low cristobalite (SiO<sub>2</sub>)
functional: DFT-LDA
calculated bandgap: 5.31 eV
measured: SiO2 (amorphous, fused silica): band gap = 8.9 eV

GaNbS4 [R-3m]
functional: PET-MAD-S 1.6 (machine-learned potential)
Hill shear modulus: 26.60 GPa
aggregate Young's modulus Y (VRH): 72.05 GPa
C<sub>11</sub>: 147.1 GPa
C<sub>12</sub>: 62.56 GPa
C<sub>13</sub>: 56.16 GPa
C<sub>33</sub>: 108.2 GPa

NbZrCN [P4/mmm], at 12 GPa
functional: DFT (PBEsol)
lattice constant a: 3.130 Å
lattice constant c: 4.472 Å
volumetric mass density: 7.965 g/cm3
mean distance to the closest neighbouring atom: 2.213 Å
d<sub>min</sub>(Zr–first shell): 2.213 Å
maximum distance from Zr to its first-shell neighbors: 2.236 Å

ordered Sn<sub>0.5</sub>Ge<sub>0.5</sub>SSe, two-dimensional (2D) nanosheet
functional: DFT (r2SCAN)
remark: doubtful
valence band maximum below the vacuum level: 6.47 eV

wurtzite AlN, +1.5% biaxial strain in the (0001) plane
functional: LAK
average volume per atom: 10.7 A^3/atom
measured: unstrained AlN (P63mc): volume = 10.43 Å³/atom (diffraction)

SiSn [F-43m]
functional: DFT (PBE)
total-energy difference E − E_P-3m1: -48.96 meV per atom

spinel Ni<sub>2</sub>GeO<sub>4</sub>, -0.75% biaxial strain in the (001) plane
functional: CHGNet 0.3.0 (machine-learned potential)
average volume per atom: 10.3 A^3/atom

ordered Cd<sub>0.6</sub>Hg<sub>0.2</sub>Zn<sub>0.2</sub>S [Cm]
functional: DFT (PBE)
conduction-band effective mass: 0.11 m_e

MoTaS<sub>4</sub> [Cm], -1.5% biaxial strain in the (100) plane
functional: DFT-LDA
average volume per atom: 16.7 A^3/atom

Cu<sub>3</sub>GdP<sub>3</sub> [P6<sub>3</sub>/mmc]
functional: PBE+U
average volume per atom: 17.5 A^3/atom

NbVC<sub>2</sub> [Fd-3m]
functional: DFT (PBE)
electronic density of states near the Fermi level (within about 0.4 eV): 0.453 states/eV per atom

Mo5Si3 [P63/mcm], -1% uniaxial strain along [0001]
functional: DFT (r2SCAN)
average volume per atom: 14.4 A^3/atom
measured: unstrained Mo5Si3 (I4/mcm): volume = 14.17 Å³/atom (diffraction)